PBEsol+DMFT predicts that RhNi3Cu4 (#139) (at 5 gigapascals) has a largest lasting magnetic moment of any d shell in the paramagnetic regime of 0.364 μ_B, a largest instantaneous d-shell magnetic moment of 1.136 μ_B and a ratio of the quasiparticle effective mass to the band mass of 1.855.
In experiments on CuCr2S4 (spinel, Fd-3m), the saturation moment per atom is 0.714 μB (approximate value). LDA predicts that copper thiochromite (#10) has a total magnetic moment per atom of 0.72 μB/atom.
SCAN predicts that K2MgZrSe3S (P1) (remark: doubtful: it includes the strain energy of another functional's geometry) has a formation energy from the elements of -1.57 eV atom⁻¹.
rMS-RPBEl gives Mg2Ag3PdAl4 (#1) a density of states N(E) averaged over approximately EF ± 0.2 eV of 0.273 states/eV per atom.
PET-OMat-S (machine-learned potential) predicts that ferrous molybdate (#63) has a K0 of 52 GPa.
PBEsol gives inverse perovskite LiSrH3 (Pm-3m) an average volume per atom of 10.6 A^3/atom.
PBE0@PBE predicts that Ba2TlPCl2 (P-6m2) (-0.75% uniaxial strain along [1-100]) has a theoretical electronic band gap of 2.02 eV.
PBEsol gives CeZnCd (P63/mmc) (on the lattice of CeZnIn) a total magnetic moment per atom of 0.34 μB/atom.
rev-vdW-DF2 gives As4SO7 (#2) (remark: doubtful) a directionally averaged hole effective mass (harmonic mean) of 1.612 mₑ.
PET-OMAD-S (machine-learned potential) predicts that In5AlP4Sb2 (#8) (uniaxial strain ∥ [010]: -1%) has an average volume per atom of 27.2 A^3/atom.
r²SCAN gives MgSc2Sn2 (#127) a formation energy from the elements of -0.56 eV atom⁻¹.
PBEsol gives Cr2O3 (Immm) (spins 120° spiral) a total magnetic moment per atom of 0.00 μB/atom.
r2SCAN+SOC gives Zr2WNb2C5 (R-3m) a density of states N(E) averaged over approximately EF ± 0.4 eV of 0.295 states/eV per atom.
PBEsol predicts that BeAg2SiS4 (P1) has a me* of 0.30 mₑ.
optB86b-vdW gives HfTi2Cr2N5 (#160) a total magnetic moment per atom of 0.52 μB/atom.
r²SCAN predicts that ZnPbSn4N2 (#187) (remark: doubtful: it includes the strain energy of another functional's geometry) has a formation energy from the elements of 0.39 eV atom⁻¹.
PBEsol+SOC gives CoV (#221) (uniaxial strain ∥ [110]: -0.5%) a total magnetic moment per atom of 0.91 μB/atom.
MACE-MPA-0 (machine-learned potential) predicts that MgV5O12 (C2) (+2% uniaxial strain along [100]) has a strain energy per atom of 0.881 meV per atom and a longitudinal stress in uniaxial tension (+) or compression (−) of 1.007 GPa.
MACE-MPA-0 (machine-learned potential) gives TiCoIrAl (#93) (remark: without LO-TO splitting) a highest Γ-point phonon frequency of 351 cm⁻¹.
PBEsol gives FeRh2Al (#123) (FM configuration) a unit-cell edge length a of 2.956 Å, a cell parameter along the c axis of 5.970 Å, a density ρ of 9.190 g/cm³ and an avg. NN distance rNN of 2.564 Å.
PBEsol gives Sc3UCo6Ge2 (#156) (+2% equibiaxial strain in (0001)) an average volume per atom of 14.0 A^3/atom.
rSCAN gives Zr2CrAg (#123) (under biaxial strain of +2% in the (001) plane, other dimensions fixed) a density of states N(E) averaged over approximately EF ± 0.2 eV of 0.975 states/eV per atom and a Fermi velocity averaged over the Fermi surface of 3.098 10⁵ m/s.
In experiments on SnS (Pnma), the volume is 24.31 Å³/atom (diffraction). PET-OMAD-S (machine-learned potential) gives TlI-type stannous sulfide an average volume per atom of 23.0 A^3/atom.
LDA predicts that Cu2Au3Ge (Cmmm) (on the lattice of Cu2Au3Sn) has a density of states N(E) averaged over approximately EF ± 0.2 eV of 0.320 states/eV per atom.